[r2SCAN+rVV10] HfMoS5 (I4mm): calculated band gap = 0.0 eV
[DFT-HSE06] SrTiO3 (Amm2): calculated band gap = 3.4 eV; vs expt.: SrTiO3 (cubic perovskite, Pm-3m): band gap = 3.2 eV
[DFT-HSE06] perovskite SrCoO3, -1.6% isotropic strain within the (001) plane: calculated band gap = 0.0 eV
[optB88-vdW] ZrTi3O8 (C222): calculated band gap = 2.2 eV
[DFT-PBE] Ge2ZrTiO8 (Pmm2), lattice fixed to that of Hf2ZrTiO8: calculated band gap = 0.6 eV
[HSEsol] InN (Pa-3): calculated band gap = 0.0 eV; vs expt.: InN (phase not stated): band gap = 0.7 eV (298 K, low doping, approximate)
[HSE06@PBE] WO3 (Pm-3m), +1.6% biaxial strain in the (001) plane: calculated band gap = 2.1 eV; vs expt.: unstrained WO3 (monoclinic, P21/c): band gap = 2.8 eV
[GW (G0W0 from PBE)] B20 RuSi, -1.5% isotropic strain within the (001) plane (remark: doubtful: the step to a band edge, which was taken from another method's bands, may not hold here): calculated band gap = 0.3 eV; vs expt.: unstrained RuSi (P213): band gap = 0.31 eV (activated resistivity)
[PBE0@PBE] WMoS4 (P-6m2), +1% uniaxial strain along [1-100]: calculated band gap = 1.9 eV; vs expt.: unstrained WMoS4 (alloy, P63/mmc): band gap = 1.4 eV (photoluminescence at ambient conditions)
[DFT-PBE] CuGa2Al3O8 (Cm), +3.38% [001]/[010] shear strain (remark: doubtful: the gap is so narrow that the bands may be crossed or inverted): calculated band gap = 0.0 eV
[DFT (LDA)] cubic AlP: calculated band gap = 1.5 eV; vs expt.: band gap = 2.45 eV (300 K, indirect)
[GW (G0W0 from PBEsol)] Zr2HfTiO8 (P1): calculated band gap = 4.7 eV
[DFT-HSE06] BiSbSTe2 (R3m): calculated band gap = 0.8 eV
[PBE0@PBE] zincblende BAs: calculated band gap = 2.4 eV; vs expt.: band gap = 1.82 eV (cubic (zinc blende), single crystal, 300 K, UV-visible absorption)
[DFT-PBE] KCuVN2 (P-4m2), +2% uniaxial strain along [110]: calculated band gap = 0.0 eV
[DFT-r2SCAN] Al6PAs3Sb2 (P3m1), P = 4 GPa: calculated band gap = 0.9 eV
[DFT-PBE] SnSi2O6 (C2): calculated band gap = 3.3 eV
[DFT-PBE] LaAgO3 (R-3c), started as R3c: calculated band gap = 0.0 eV
[GW (G0W0 from PBE)] Sn4SSe3 (Pm): calculated band gap = 0.9 eV; vs expt.: Sn4SSe3 (alloy, Pnma): band gap = 0.99 eV (77 K)
[DFT-HSE06] NiNaF3 (Pm-3m), lattice fixed to that of NiHgF3 (remark: doubtful: the step to a band edge, which was taken from another method's bands, may not hold here): calculated band gap = 5.3 eV
[B3LYP] wurtzite InSb (P63mc) (remark: doubtful: the run may have ended in a false, metastable or unconverged electronic or spin state): calculated band gap = 0.0 eV; vs expt.: InSb (cubic, F-43m): band gap = 0.18 eV (300 K)
[DFT-PBEsol] cubic PbTiO3 (Pm-3m): calculated band gap = 1.6 eV
[DFT-HSE06] CsKMnF4 (I4mm), lattice fixed to that of RbKMnF4: calculated band gap = 4.5 eV
[DFT-HSE06] K2HF (P4/mmm), +1% biaxial strain in the (110) plane: calculated band gap = 5.2 eV